Simulation summary

Within vdW-DF, Ge2Sc2Te5 (Cm) (remark: doubtful) is found to have an electron effective mass of 1.30 m0.
Sc3InN4 (C2/m) (+0.75% equibiaxial strain in (001)) was studied in r2SCAN, where its electron effective mass equals 0.49 m0.
Within mBJ, Ge3Hf3N8 (Pm) is found to have an electron effective mass of 0.36 m0.
PbZrO3 (PZO) (P4mm) (+1.2% equibiaxial strain in (100)) was studied in PBEsol, where its electron effective mass equals 0.33 m0.
Ba2PbHf3O9 (P4/mmm) (at 5 GPa) was studied in LAK, where its electron effective mass equals 0.87 m0.
Within WC, CaAl2HfO6 (Imm2) (uniaxial strain ε = +2.4% along [100]) is found to have an electron effective mass of 1.07 m0.
cubic zirconium oxysulfide was studied in r2SCAN+rVV10, where its electron effective mass equals 0.96 m0.
Within LAK, InGaAlP3 (P3m1) (remark: doubtful) is found to have an electron effective mass of 0.18 m0.
Hf2ZrTiO8 (Pm) (+1.5% equibiaxial strain in (010)) was studied in PBE (remark: doubtful), where its electron effective mass equals 3.75 m0.
Within PBEsol, Zn3SeTe2 (I-4m2) is found to have an electron effective mass of 0.08 m0.
Zn5S3SeTe (R3m) was studied in PBEsol (remark: doubtful: the gap is so narrow that the bands may be inverted), where its electron effective mass equals 0.11 m0.
Within PBE, AlBN2 (Cm) (-1% equibiaxial strain in (001)) is found to have an electron effective mass of 0.77 m0.
InAlSb2 (P-4m2) was studied in PBE, where its electron effective mass equals 0.03 m0.
Ba3In2O3S3 (Imm2) was studied in LAK, where its electron effective mass equals 0.43 m0.
A sheet of W2S3Se (+4% biaxial strain in its plane) was studied in PBEsol, where its electron effective mass equals 0.27 m0.
MoTe4Br (P-1) (at 4 gigapascals) was studied in r2SCAN+D3(BJ), where its electron effective mass equals 0.34 m0.
SrTiO3 (STO) (P4mm) (-0.8% equibiaxial strain in (001)) was studied in PBE, where its electron effective mass equals 0.57 m0. When SrTiO3 (Pm-3m) is measured, the electron mass is 1.5 mₑ (a cyclotron mass, at a low temperature, by quantum oscillations, on electron-doped single crystals).
Within GFN1-xTB (tight binding), B2NP (Pmm2) (at 0.5 gigapascals) (remark: doubtful) is found to have an electron effective mass of 0.53 m0.
Within mBJ, InSc2N3 (P3m1) (on the lattice of InGa2N3) is found to have an electron effective mass of 0.45 m0.
K5SnAs3 (P21/c) (under biaxial strain of +1% in the (001) plane, other dimensions fixed) was studied in PBEsol, where its electron effective mass equals 0.13 m0.
Within PBE, willemite-II silicon nitride (uniaxial strain ε = -2.4% along [111]) (remark: doubtful) is found to have an electron effective mass of 0.75 m0. In the lab, Si3N4 (amorphous) shows an electron mass of 0.5 m_e (film, approximate value).
Within SCAN, Li2ZnSnS4 (I-42m) is found to have an electron effective mass of 0.28 m0.
Within optB88-vdW, HfZrF8 (P2) (remark: doubtful) is found to have an electron effective mass of 4.75 m0.
Within optB88-vdW, ScAlN2 (R-3m) (+2% uniaxial strain along [11-20]) (remark: doubtful) is found to have an electron effective mass of 0.40 m0.